Simulation summary

At the r2SCAN meta-GGA level, WMoPt3Al7 in P312 shows an a-axis lattice constant of 4.942 angstrom and a c lattice constant of 8.491 angstrom.
Experimentally, In (face-centred tetragonal, I4/mmm) has a density of 7.31 g/cm³ (293 K). According to DFT (PBEsol), In (indium metal) in Im-3m has an a-axis lattice constant of 3.723 angstrom, a volumetric mass density of 7.388 g cm⁻³, an average nearest-neighbor distance ⟨d_NN⟩ of 3.224 angstrom and a shortest nearest-neighbor distance of 3.224 angstrom.
In the lab, unstrained La2O3 (hexagonal, P-3m1) shows a = 3.937, c = 6.13 Å. At the DFT (PBE) level, hexagonal lanthanum(III) oxide in P-3m1 (ε_biaxial = +1%, strain plane (0001)) shows an a-axis lattice constant of 3.977 angstrom and a c lattice constant of 6.108 angstrom.
According to r2SCAN+D3(BJ), Br substituting for Cl (1-fold site) in ZrCl4 in P-1 (1 in 24) has an a-axis lattice constant of 6.223 angstrom, a cell length b of 6.321 angstrom, a c lattice constant of 7.400 angstrom, an average distance from the dopant site to its nearest neighbor of 2.468 angstrom and an atomic volume change ΔΩ/Ω_0 of 1.045 %.
According to r2SCAN meta-GGA, the Si_B defect in RbNa2BO3 in Pmmn (1/4 substitution) has an a-axis lattice constant of 5.712 angstrom, a cell length b of 6.237 angstrom, a c lattice constant of 5.589 angstrom, an average distance from the impurity site to the 3 nearest atoms of 1.625 angstrom and an atomic volume change ΔΩ/Ω_0 of 4.719 %.
At the DFT (PBE) level, ordered Al0.75Ga0.25N in P63mc shows an a-axis lattice constant of 6.297 angstrom, a c lattice constant of 5.084 angstrom, a volumetric mass density of 3.932 g cm⁻³, an average nearest-neighbor distance ⟨d_NN⟩ of 1.910 angstrom and a mean separation ⟨d⟩ between nitrogen and its 4 closest neighbors of 1.921 angstrom.
At the DFT (PBEsol) level, ordered ZnSe0.6Te0.4 in Imm2 shows an a-axis lattice constant of 4.115 angstrom, a cell length b of 20.59 angstrom, a c lattice constant of 5.788 angstrom, a volumetric mass density of 5.548 g cm⁻³, an average nearest-neighbor distance ⟨d_NN⟩ of 2.475 angstrom and a shortest nearest-neighbor distance of 2.436 angstrom.
According to DFT (PBE), LaIn3 in R-3m has an a-axis lattice constant of 6.776 angstrom, a c lattice constant of 8.325 angstrom, a volumetric mass density of 7.274 g cm⁻³, an average nearest-neighbor distance ⟨d_NN⟩ of 3.388 angstrom and a mean separation ⟨d⟩ between lanthanum and its 12 closest neighbors of 3.392 angstrom.
At the DFT (PBE) level, Cd3ZnS2Se2 in Cm shows an a-axis lattice constant of 13.99 angstrom, a cell length b of 4.176 angstrom, a c lattice constant of 7.287 angstrom, a volumetric mass density of 4.949 g cm⁻³, an average nearest-neighbor distance ⟨d_NN⟩ of 2.507 angstrom and a β (conventional cell) of 100.0 °.
At the PBE+D3(BJ) level, I substituting for Te in CrSiTe3 in R-3 (1 in 18) shows an a-axis lattice constant of 6.763 angstrom, a c lattice constant of 19.85 angstrom, an average distance from the impurity site to the 3 nearest atoms of 2.750 angstrom and an atomic volume change ΔΩ/Ω_0 of 0.129 %.
According to DFT (PBEsol), PdAu2In3 in Cmmm has an a-axis lattice constant of 9.492 angstrom, a cell length b of 14.54 angstrom and a c lattice constant of 3.659 angstrom.
When AgCl (Fm-3m) is measured, a = 5.55 Å and the density is 5.56 g/cm³ (face centered cubic). According to DFT (PBEsol), B1 silver monochloride has an a-axis lattice constant of 5.445 angstrom, a volumetric mass density of 5.896 g cm⁻³, an average nearest-neighbor distance ⟨d_NN⟩ of 2.723 angstrom and a mean separation ⟨d⟩ between silver and its 6 closest neighbors of 2.723 angstrom.